At the MACE-MPA-0 (machine-learned potential) level, L21 Ru₂SnZr (biaxially strained by -1% in the (001) plane) (remark: without LO-TO splitting) shows a highest Γ-point phonon frequency of 216 cm-1.

At the Tersoff (force field) level, ordered Ge₀.₆₂₅Si₀.₃₇₅ (space group R3m) (uniaxial strain ∥ [11-20]: -1.2%) (remark: without LO-TO splitting) shows a highest Γ-point phonon frequency of 445 cm-1.

At the PBEsol level, HfPbGe2O8 (space group Pmmm) (remark: without LO-TO splitting) shows a highest Γ-point phonon frequency of 756 cm-1.

At the r2SCAN level, BiO₆Ra₂Sc (space group Fm-3m) (remark: without LO-TO splitting) shows a highest Γ-point phonon frequency of 670 cm-1.

At the r2SCAN level, AgAlSe₂ (space group P3m1) (uniaxial strain ∥ [1-100]: -1.5%) (remark: without LO-TO splitting) shows a highest Γ-point phonon frequency of 367 cm-1.

According to r2SCAN, MgPb₃Se₂Te₂ (space group R3m) (remark: without LO-TO splitting) has a highest Γ-point phonon frequency of 212 cm-1.

At the PET-OMAD-S (machine-learned potential) level, AgPdSc₂ (space group Fm-3m) (remark: without LO-TO splitting) shows a highest Γ-point phonon frequency of 234 cm-1.

According to r2SCAN, Cd₂SeTe₂Zn (space group I-4m2) (shear strain of +1.2% between the [001] and [100] directions) (remark: without LO-TO splitting) has a highest Γ-point phonon frequency of 185 cm-1.

According to r2SCAN, Hg₂OTe (space group I-42d) (remark: without LO-TO splitting) has a highest Γ-point phonon frequency of 346 cm-1.

At the r2SCAN level, Cl₅CuFr₂ (space group P4/mmm) (remark: without LO-TO splitting) shows a highest Γ-point phonon frequency of 291 cm-1.

At the PBEsol level, AgCs₃MoO₈W (space group P3m1) (lattice parameters set to Cs₃NaMoWO₈ values) (remark: without LO-TO splitting) shows a highest Γ-point phonon frequency of 918 cm-1.

At the PET-OMAD-S (machine-learned potential) level, Mg₅Y (space group Cmmm) (shear strain of +2.4% between the [001] and [100] directions) (remark: without LO-TO splitting) shows a highest Γ-point phonon frequency of 233 cm-1.

According to PET-OMat-S (machine-learned potential), PbSSeSn (space group R3m) (biaxially strained by +1.6% in the (0001) plane) (remark: without LO-TO splitting) has a highest Γ-point phonon frequency of 210 cm-1.

At the SevenNet-0 (machine-learned potential) level, Fe₂Nb₉Ru (space group C2/m) (biaxially strained by -1% in the (001) plane) (remark: without LO-TO splitting) shows a highest Γ-point phonon frequency of 178 cm-1.

Experiment gives Ge3N4 (Fd-3m) a highest zone-centre phonon of 854 cm⁻¹ (polycrystal, Raman). According to PBEsol, β-Ge₃N₄ (remark: without LO-TO splitting) has a highest Γ-point phonon frequency of 890 cm-1.

According to HSE06, ordered AgIn₀.₅Ga₀.₅SeTe (space group C2) (remark: without LO-TO splitting) has a highest Γ-point phonon frequency of 227 cm-1.